[PBE0] alpha-Sn [Fd-3m]: unit-cell parameter a = 6.546 Å; vs lab value: a = 6.491 Å (diamond cubic, phase stable below 13.2 C)
[revPBE+D3] Cs2HgSn3Se8 [P212121]: unit-cell parameter a = 7.926 Å, b lattice parameter = 12.472 Å, lattice parameter c = 18.501 Å; vs lab value: a = 7.92, b = 12.666, c = 18.538 Å (293 K, diffraction, on the paper's own axes)
[revPBE] A15 Cr3Ga: ΔE_f = -0.01 eV atom⁻¹; vs lab value: formation enthalpy = -47.1 kJ/mol (give or take 0.019, by high-temperature direct synthesis calorimetry)
[DFT-r2SCAN] YbCd6 [I23]: ΔE_f = -0.23 eV atom⁻¹
[HSE06 with spin-orbit coupling] zinc-blende InSb [F-43m], on the r2SCAN+rVV10 structure: theoretical E_g^dir = 0.10 eV; vs lab value: band gap = 0.18 eV (sphalerite, at Γ)
[SCAN] α-AgGaO2 [R-3m]: unit-cell parameter a = 2.985 Å, lattice parameter c = 18.577 Å; vs lab value: a = 2.989, c = 18.523 Å (3-layer polytype, powder XRD)
[PBE0] Ge3Nb5 [I4/mcm]: ΔE_f = -0.64 eV atom⁻¹
[vdW-DF-cx] AlC3Nb4 MAX phase: elastic tensor component C33 = 358 GPa, elastic tensor component C44 = 169 GPa, elastic tensor component C66 = 156 GPa
[an optimally tuned hybrid with spin-orbit coupling] spinel Co2O4Zn, geometry optimized at the r²SCAN+U level: theoretical E_g^dir = 2.41 eV; vs lab value: Co2O4Zn (Fd-3m): band gap = 1.3 eV (film, x-ray photoemission and absorption with optical spectroscopy)
[DFT (LDA)] FLi (remark: without LO-TO splitting): ω_max(Γ) = 340 cm^-1; vs lab value: highest zone-centre phonon = 305.2 cm⁻¹
[DFT-PBEsol] Pb4Ga4GeS12 [P-421c]: unit-cell parameter a = 12.690 Å; vs lab value: a = 12.673, c = 6.128 Å (tetragonal)
[G₀W₀@r2SCAN] B3CsO5 [P2_12_12_1], r2SCAN-optimized structure: theoretical E_g^dir = 8.89 eV; vs lab value: optical gap = 7.42 eV (absorption edge)
[DFT-r2SCAN] kyawthuite (BiO4Sb): crystal cohesive energy = 4.21 eV atom⁻¹
[vdW-DF-cx] CuLaOS [P4/nmm]: mean atomic volume = 16.3 Å3/atom; vs lab value: volume = 17.00 Å³/atom (diffraction)
[LAK] La10OSe14 [I41/acd]: mean atomic volume = 28.3 Å3/atom; vs lab value: volume = 26.70 Å³/atom (293 K, diffraction)
[revPBE] Heusler CuRh2Sn [Fm-3m]: ΔE_f = -0.32 eV atom⁻¹
[HSE06 with spin-orbit coupling] InPS4 [I-4], on the r2SCAN structure: theoretical E_g^dir = 3.62 eV; vs lab value: band gap = 3.44 eV
[vdW-DF2] orpiment (As2S3) [P2_1/c]: longitudinal wave velocity v_l = 2.88 km s⁻¹, transverse speed of sound = 1.53 km s⁻¹, Debye temperature (Θ_D) = 150 K; vs lab value: As2S3 (amorphous): longitudinal speed of sound = 2.58 km/s (290 K), transverse speed of sound = 1.49 km/s (290 K), Debye temperature = 450 K (calorimetric, glass, from Cp-T curves up to Tg, ±50 K, heat capacity curves)
[r2SCAN+D4] rutile F2Mg: ε(0) = 5.1; vs lab value: static permittivity = 5.289 (powder, 300 K, capacitance at 1 kHz)
[vdW-DF3-opt2] K2PdSe10 [Pbam]: mean atomic volume = 28.3 Å3/atom
[revPBE] W18O49 [P2/m]: net magnetization = 0.00 μ_B/atom
[vdW-DF3-opt2, Reuss's bound, as under hydrostatic pressure] tetragonal CsPb2Br5 [I4/mcm]: bulk modulus B_0 = 17 GPa; vs lab value: bulk modulus = 11.5 GPa (tetragonal layered, high-pressure diffraction)
[HSE06+D3] C6Cr23 [Fm-3m]: theoretical VBM–CBM gap = 0.00 eV; vs lab value: band gap = 0 eV (metallic, no gap)
[rVV10] Nd2O7Zr2 [Fd-3m] (remark: without LO-TO splitting): ω_max(Γ) = 724 cm^-1
[DD-r2SCANH] Ag5CsTe3 [P4_2/mnm], r2SCAN+rVV10 optimized structure: theoretical E_g^dir = 0.64 eV
[r2SCAN+rVV10] Mg4Nb2O9 [P-3c1]: ε(0) = 12.9; vs lab value: static permittivity = 11 (ceramic, at microwave frequency)
[DFT-HSE06] C14 CaMg2: ΔE_f = -0.12 eV atom⁻¹; vs lab value: formation enthalpy = -40.2 kJ/mol, or -0.139 eV/atom (Laves phase, 298 K, Sn solution calorimetry)
[PBE+D3] CeIn3 [Pm-3m] (remark: in its own antiferromagnetic order): net magnetization = 0.00 μ_B/atom
[B3LYP] dwornikite (NiSO4·H2O): ΔE_f = -1.33 eV atom⁻¹
[PBE+D3, Reuss's bound, as under hydrostatic pressure] Cd2O4Si [Fddd]: bulk modulus B_0 = 111 GPa; vs lab value: bulk modulus = 119.5 GPa (thenardite structure, high-pressure structure refinement)
[vdW-DF3-opt2] Na2O2 [P-62m]: mean atomic volume = 12.3 Å3/atom; vs lab value: volume = 12.48 Å³/atom (diffraction)
[AM05] monoclinic Cu6Sn5: ΔE_f = -0.05 eV atom⁻¹; vs lab value: formation enthalpy = -0.07293 eV/atom (η', 298 K)